Calculated properties

Within r2SCAN, the NiCuZn2 (110) surface (No. 47) (6.3 Å thick film) is found to have an electron work function of 4.83 eV.
the TiVSi4 (010) surface (No. 38) (3.5 Å thick film) was studied in PBEsol, where its electron work function equals 4.58 eV.
Within PBE, a thin (100)-oriented layer of ordered Zr0.5Ti0.5Si (slab thickness of about 10 Å, surface indexed in the ordered cell) is found to have an electron work function of 3.57 eV.
Within PBEsol, a thin (110)-oriented layer of TiTaSi4 (slab thickness of about 8 Å, surface indexed in the ordered cell) is found to have an electron work function of 4.29 eV.
the Cs2Rb (010) surface (No. 69) (7.5 Å thick film) was studied in PBEsol, where its electron work function equals 2.10 eV.
the D019 MoRh3 (0001) surface (No. 194) (8.7 Å thick film) was studied in PBEsol, where its electron work function equals 5.22 eV.
Within r2SCAN+rVV10, the AuCu3-type YIn3 (111) surface (10.5 Å thick film) is found to have an electron work function of 4.10 eV.
Measurements on CdTe (F-43m) find a work function of 5.5 eV (p-type). Within PBE, the rock-salt cadmium telluride (110) surface (12.9 Å thick film) is found to have an electron work function of 4.90 eV.
the palladium ditelluride (001) surface (No. 205) (13.1 Å thick film) was studied in PBE, where its electron work function equals 4.55 eV.
Cl_Se (next to 1 Pt and 2 Zr) in a sheet of ZrPtS2Se2 (8.33% Cl doping) was studied in r2SCAN (remark: doubtful), where its electron work function equals 6.11 eV.
Within r2SCAN, the Fe2CoNiB2 (110) surface (No. 42) (7.1 Å thick film) is found to have an electron work function of 4.40 eV.
The (110) surface of TaVC2 (P4/mmm) (10.9 Å film) was studied in r2SCAN, where its electron work function equals 3.83 eV.
Within WC, the rock-salt yttrium bismuthide (001) surface (18.7 Å thick film) is found to have an electron work function of 4.08 eV.
Within PBEsol, the orthorhombic TiNiSi (100) surface (9.2 Å thick film) is found to have an electron work function of 4.57 eV.
Within r2SCAN, the Ti3Cu2Al (010) surface (No. 59) (8.3 Å thick film) is found to have an electron work function of 4.07 eV.
A thin (100)-oriented layer of vanadium dioxide (with a thickness of about 11 Å) was studied in vdW-DF-C09, where its electron work function equals 5.65 eV.
Within r2SCAN+D3(BJ), the (100) surface of Mg2Cu2SnSb (Pmn21) (8.7 Å film) is found to have an electron work function of 4.32 eV.
the iron palladium (10-10) surface (No. 194) (4.6 Å thick film) was studied in PBEsol, where its electron work function equals 4.88 eV.
The (11-20) surface of NiPt (R-3m) (8.0 Å film) was studied in LDA, where its electron work function equals 5.00 eV.
the β-antimony tetroxide (001) surface (6.5 Å thick film) was studied in PW91, where its electron work function equals 4.81 eV.
the CoNi2Si6 (100) surface (No. 139) (5.7 Å thick film) was studied in PBE, where its electron work function equals 5.04 eV.
the FeB-type hafnium monosilicide (001) surface (No. 62) (10.4 Å thick film) was studied in LDA, where its electron work function equals 4.26 eV.
Within PBE, the (10-11) surface of hexagonal GeSb2Te4 (R-3m) (3.7 Å film) is found to have an electron work function of 4.88 eV.
The (11-20) surface of NiCuAl (P3m1) (6.7 Å film) was studied in PBE, where its electron work function equals 4.19 eV.
Measurements on GaSb (F-43m) find a work function of 4 eV (single crystal, (100) face, p-type). Within PBEsol, the gallium antimonide (100) surface (No. 119) (13.6 Å thick film) is found to have an electron work function of 4.36 eV.
Within PBE+D3(BJ), an isolated sheet of ordered PbSnS1.5Se1.5 (No. 12) (1-layer slab) is found to have an electron work function of 5.55 eV.
Within r2SCAN+SOC, a (11-20) film of TaC (about 11 Å thick) is found to have an electron work function of 4.13 eV.
Within PBE, a thin (001)-oriented layer of indium (with a thickness of about 11 Å) is found to have an electron work function of 4.00 eV.
Experiment gives Au (fcc, Fm-3m) a work function of 5.26 eV (He I UPS). The (10-10) surface of hcp Au (P63/mmc) (20.2 Å film) was studied in PBE+D3(BJ), where its electron work function equals 5.18 eV.
A (111) film of La3Mg (about 9 Å thick) was studied in LDA, where its electron work function equals 3.25 eV.
Within PBE, the (100) surface of Bi2O2Se (I4/mmm) (5.8 Å film) is found to have an electron work function of 4.41 eV.
Within PBEsol, an isolated sheet of niobium disulfide (No. 186) (1-layer slab) is found to have an electron work function of 5.33 eV.